Calculated properties

At the r²SCAN+U+rVV10 level, VNb2O7 [No. 8] (remark: the magnetic order is undecided) shows a largest atomic magnetic moment of 0.77 Bohr magnetons, a magnetic polarization J of 0.09 T and a lowest energy among non-FM spin configurations, referenced to FM of 0.0 meV per magnetic atom. At the r2SCAN level, VHfMg2 [No. 129] shows a largest atomic magnetic moment of 1.76 Bohr magnetons, a magnetic polarization J of 0.00 T and a magnitude of the spin polarization at the Fermi level of 0.00 %. At the r²SCAN+U level, BeMn4SiB4PoO12 [I-4] shows a largest atomic magnetic moment of 4.08 Bohr magnetons, a magnetic polarization J of 0.00 T and a lowest energy among non-FM spin configurations, referenced to FM of -17.5 meV per magnetic atom. At the r²SCAN+U+rVV10 level, Ni2CuBiO6 [No. 148] shows a largest atomic magnetic moment of 1.63 Bohr magnetons, a magnetic polarization J of 0.00 T and a lowest energy among non-FM spin configurations, referenced to FM of -99 meV per magnetic atom. At the r2SCAN level, GaCu3Mn4 [No. 123] shows a largest atomic magnetic moment of 3.75 Bohr magnetons and a lowest energy among non-FM spin configurations, referenced to FM of -266 meV per magnetic atom. According to r²SCAN+U+rVV10, WV2O7 [No. 44] has a largest atomic magnetic moment of 1.27 Bohr magnetons, a magnetic polarization J of 0.00 T and a lowest energy among non-FM spin configurations, referenced to FM of -23 meV per magnetic atom. According to r²SCAN+U, MoZnO3 [No. 15] (remark: the magnetic order is undecided) has a largest atomic magnetic moment of 1.18 Bohr magnetons, a magnetic polarization J of 0.42 T and a lowest energy among non-FM spin configurations, referenced to FM of 1 meV per magnetic atom. At the r2SCAN level, Ru18Fe2Ti9B8 [No. 127] shows a largest atomic magnetic moment of 3.14 Bohr magnetons, a magnetic polarization J of 0.00 T and a magnitude of the spin polarization at the Fermi level of 0.00 %. Experiment gives Ru18Fe2Ti9B8 (phase not stated) a saturation moment per atom of 0.0324 μB (5 K, at 7 T). At the r2SCAN level, Ga2CoCr5 [No. 123] shows a largest atomic magnetic moment of 2.82 Bohr magnetons, a magnetic polarization J of 0.32 T and a magnitude of the spin polarization at the Fermi level of 73 %. According to r²SCAN+rVV10, VInTe3 [No. 11] (remark: the magnetic order is undecided) has a largest atomic magnetic moment of 2.06 Bohr magnetons, a magnetic polarization J of 0.16 T and a lowest energy among non-FM spin configurations, referenced to FM of 0.0 meV per magnetic atom. At the r2SCAN level, GaZnFe [No. 164] shows a largest atomic magnetic moment of 2.69 Bohr magnetons, a magnetic polarization J of 0.00 T, a magnitude of the spin polarization at the Fermi level of 0.00 % and a lowest energy among non-FM spin configurations, referenced to FM of -130 meV per magnetic atom. At the r2SCAN level, NiMg4Ca2Se7 [No. 166] shows a largest atomic magnetic moment of 1.44 Bohr magnetons, a magnetic polarization J of 0.00 T and a lowest energy among non-FM spin configurations, referenced to FM of -10 meV per magnetic atom. According to r2SCAN, TiTaCr [P4/nmm] has a largest atomic magnetic moment of 2.00 Bohr magnetons, a magnetic polarization J of 0.00 T, a magnitude of the spin polarization at the Fermi level of 0.00 % and a lowest energy among non-FM spin configurations, referenced to FM of -117 meV per magnetic atom. At the r2SCAN level, Mg5La3Ca [No. 141] (remark: the magnetic order is undecided) shows a largest atomic magnetic moment of 0.16 Bohr magnetons, a magnetic polarization J of 0.00 T, a magnitude of the spin polarization at the Fermi level of 0.00 % and a lowest energy among non-FM spin configurations, referenced to FM of -2 meV per magnetic atom. According to r²SCAN+U, Ni2SiO4 spinel has a largest atomic magnetic moment of 1.70 Bohr magnetons, a magnetic polarization J of 0.00 T and a lowest energy among non-FM spin configurations, referenced to FM of -2.1 meV per magnetic atom. Experiment gives Ni2SiO4 (Pnma) an ordered moment of 2.08 μB (for Ni, 2 K, neutron powder diffraction). According to r2SCAN, GaMn2Li2Te5 [No. 1] has a largest atomic magnetic moment of 4.25 Bohr magnetons, a magnetic polarization J of 0.34 T, a magnitude of the spin polarization at the Fermi level of 100 % and a lowest energy among non-FM spin configurations, referenced to FM of 32 meV per magnetic atom.